Benchmark for NaCl-type RbBr

Formation energy. Measurements give -394 kJ/mol, or -2.04 eV/atom (formation enthalpy, cubic, 298 K), -389.2 kJ/mol, or -2.017 eV/atom (formation enthalpy, 298 K) and -394.6 kJ/mol, or -2.045 eV/atom (formation enthalpy, cubic, 298 K). Calculations give -2.13 eV/atom with LAK, -2.16 eV/atom with LDA, -1.914 eV/atom with PBE0, -1.97 eV/atom with HSE06+D3, -1.898 eV/atom with HSE06, -1.858 eV/atom with PBEsol, -1.844 eV/atom with PET-OMAD-S (machine-learned potential), -1.798 eV/atom with vdW-DF3-opt2, -1.989 eV/atom with r2SCAN, -1.976 eV/atom with r2SCAN+D4, -2.017 eV/atom with r2SCANh, -1.819 eV/atom with optB86b-vdW, -1.729 eV/atom with AM05 and -1.847 eV/atom with PBE.

C44. Experiment gives 3.86 GPa (single crystal, 220 K), 3.87 GPa (single crystal, 220 K), 4.085 GPa (4.2 K) and 3.88 GPa (single crystal, 300 K). Calculations give 3.8 GPa with vdW-DF2, 3.6 GPa with PBE+D3, 4.3 GPa with PBE0, 4.2 GPa with revPBE, 4.07 GPa with rSCAN, 4.17 GPa with PBE, 3.99 GPa with PET-OMAD-S (machine-learned potential), 4 GPa with LAK, 4 GPa with r2SCAN, 3.5 GPa with vdW-DF-cx, 3.82 GPa with LDA, 4.3 GPa with HSE06, 3.99 GPa with PBEsol and 4.4 GPa with BLYP.

Young's modulus. In the lab it is 16.71 GPa (NaCl structure, polycrystal, 298 K, Voigt-Reuss-Hill average of single-crystal constants, from single-crystal elastic constants) and 17 GPa (polycrystal, 298 K). Calculations give 17 GPa with HSE06, 21.42 GPa with LDA, 19.3 GPa with vdW-DF3-opt2, 15.9 GPa with AM05, 19 GPa with r2SCAN+rVV10, 17.88 GPa with PBEsol, 18 GPa with r2SCAN, 13.3 GPa with RPBE, 19.2 GPa with rVV10, 16.4 GPa with B3LYP, 19 GPa with r2SCAN+D3, 17 GPa with PBE0, 18.9 GPa with optB88-vdW and 16.15 GPa with PBE.